Calculated properties

| compound | space group | system | functional | result | observed |
|---|---|---|---|---|---|
| MgAu2 intermetallic | I4/mmm, no. 139 | (110) surface plane, sites: 1 | RPA, on RPBE's structures | adsorption energy of H in the RPA 0.09 eV | - |
| Fe5Co intermetallic | Cmmm, no. 65 | (010) surface plane | RPBE | adsorption energy of COOH by RPBE -0.91 eV; adsorption energy of HCOO by RPBE -1.28 eV; adsorption energy of COOH less that of HCOO by RPBE 0.368 eV | - |
| RaAu2Bi4 intermetallic | P42/mnm, no. 136 | - | r2SCAN+rVV10 | density 11.55 g/cm³; energy above competing phases 72 meV/atom; cohesive energy 3.09 eV/atom; states at Fermi level 0.51 per eV per atom | - |
| monoclinic dilithium carbonate | - | - | GW (G0W0@r2SCAN) | calculated band gap 9.59 eV | optical gap = 7.5 eV (roughly, between 7.1 and 7.6 eV by the onset's assumed shape, at 295 K, by reflection electron energy loss spectroscopy) |
| pyroxene-type BiGaO3 | - | - | r2SCAN+rVV10 | density-of-states mass of the electrons 0.35 mₑ; density-of-states mass of the holes 2.48 mₑ; electrons' least distance to the next band, among the states near their edge 1.64 eV; electron mass in the lightest direction 0.33 mₑ; electron mass in the heaviest direction 0.38 mₑ; distance from the electrons' edge to the other spin's 0.00 eV | - |
| yttrium zinc carbide YZnC | Cmcm, no. 63 | - | rev-vdW-DF2 | volume 15.6 Å³/atom | - |
| MgAl2GeN4 | I-42m, no. 121 | - | DFT-PBEsol | volume 11.1 Å³/atom | - |
| Ba3Ti2O7 | I4/mmm | - | DFT-HSE06 | calculated least direct gap 3.42 eV | - |